WC predicts that monoclinic Mo2MnMgO8 (#3) (1/1 SL) has a maximum local spin moment of 4.108 μ_B.

r2SCAN predicts that MgMnSe2 (P4/nmm) (4 + 4 superlattice) (remark: not the ground state) has a maximum local spin moment of 4.633 μ_B.

PBEsol gives trigonal CdMnSe2 (#164) (1/1 SL) a maximum local spin moment of 4.231 μ_B.

PBEsol predicts that cubic HoOH (#216) has a maximum local spin moment of 3.830 μ_B.

LDA predicts that an ultrathin sheet of chromium thiochloride (two monolayers stacked with a 180° twist, chlorine above chlorine) has a maximum local spin moment of 2.750 μ_B.

HSE06 gives cubic Ni3CoSe4 (#215) (remark: doubtful) a maximum local spin moment of 2.190 μ_B.

PBEsol gives zircon-type dysprosium orthovanadate a maximum local spin moment of 4.858 μ_B. In the lab, it shows an ordered moment of 9 μB (for Dy, 1.85 K).

HSE06 gives triclinic Ta2GdLaO8 (#2) (2/2 SL) a maximum local spin moment of 6.845 μ_B.

BLYP gives tetragonal Fe3MnHf4 (#123) a maximum local spin moment of 0.000 μ_B.

HSE06 predicts that SmInTe2 (R-3m) has a maximum local spin moment of 5.575 μ_B.

HSE06 gives trigonal Mo2CrTiC2N2 (#164) (2/2 SL) a maximum local spin moment of 0.593 μ_B.

LDA+SOC gives CsMnBr3 (P63/mmc) (remark: not the ground state) a maximum local spin moment of 4.334 μ_B and a maximum absolute local orbital moment of 0.015 μ_B. As measured, it has an ordered moment of 3.3 μB (for Mn, extrapolated to 0 K, by neutron scattering).

r2SCAN predicts that EuLiTeF (P4/nmm) has a maximum local spin moment of 6.849 μ_B.

r2SCAN+D3(BJ) predicts that SmBiO2Br2 (P4mm) (1 + 1 superlattice) has a maximum local spin moment of 4.881 μ_B.

HISS gives monoclinic RhNiCs2S4 (#13) (2/2 SL) a maximum local spin moment of 1.360 μ_B.

PBEsol predicts that orthorhombic Ru3Co3Mo4Nb2 (#25) (2/2 SL) (remark: doubtful) has a maximum local spin moment of 0.445 μ_B.